First-principles data

Formula & Symmetry & Case & Functional & Remark & Result & experimental value \\
\hline
CaFe$_{2}$I$_{8}$ & P$\bar{3}$m1 & (0001) slab & r2SCAN meta-GGA & - & surface energy γ 0.02 J/m^2 & - \\
YCuTe2 & C2/m & - & r2SCAN+rVV10 & - & calculated VBM–CBM gap 0.65 eV & YCuTe2 (low-temperature trigonal, P-3m1): band gap 0.6 eV (ceramic) \\
Sr$_{4}$CoNbO$_{8}$ & Cmmm & - & r2SCAN+rVV10 & - & cell volume per atom 13.3 Å³ per atom & - \\
Rh$_{2}$ZrGa & I4/mmm & (213) slab & r2SCAN meta-GGA & - & surface energy γ 2.00 J/m^2 & - \\
Ti$_{5}$Si$_{3}$C & P6$_{3}$/mcm & (21$\bar{3}$2) slab & GGA-PBEsol & - & surface energy γ 2.57 J/m^2 & - \\
pyrophanite (MnTiO3) & R-3 & (01-12) surface, on: anion & r2SCAN+U & - & H adsorption energy at an anion site 0.26 eV & - \\
ordered ZnSiSb$_{1.5}$P$_{0.5}$ & C2 & - & HSE06 hybrid DFT & - & calculated smallest direct band-gap energy E$_{g}$,dir 1.31 eV; calculated E$_{gap}$ with SO coupling 1.15 eV & - \\
Ba(AsF6)(BF4) & Pnma & - & r2SCAN meta-GGA & - & ε$_{∞}$ (r2SCAN) 1.91 & - \\
tetragonal tungsten disilicide & I4/mmm & (110) slab & the study of adsorption in HSE06 (starting from r2SCAN's structures) & - & oxygen adsorption energy calculated with the HSE06 hybrid functional -0.661 eV & - \\
ordered Mg$_{0.25}$Cd$_{0.75}$Te & P$\bar{4}$3m & - & r2SCAN meta-GGA & - & cell volume per atom 34.9 Å³ per atom & - \\
In$_{31}$RuTe$_{16}$Se$_{32}$ & Cm & (20$\bar{1}$) slab & r2SCAN+rVV10 & may be polar & surface energy γ 0.49 J/m^2 & - \\
Ba$_{3}$Te$_{4}$O$_{11}$ & P$\bar{1}$ & - & G0W0 with spin-orbit coupling & - & calculated VBM–CBM gap 5.16 eV & - \\
Li$_{2}$ZnGeTe$_{4}$ & I$\bar{4}$ & - & r2SCAN meta-GGA & - & magnetic moment 0.00 Bohr magnetons per atom & - \\
TbThNi$_{2}$ & Amm2 & (001) slab, without spin polarization & r2SCAN meta-GGA & - & surface energy γ 0.96 J/m^2 & - \\
MnCo2Ni8 & C2/m & - & r2SCAN meta-GGA & - & bulk modulus 206 GPa & - \\
BaPdS2 & Cmcm & - & r2SCAN meta-GGA & - & ΔH$_{f}$ -1.45 eV per atom & - \\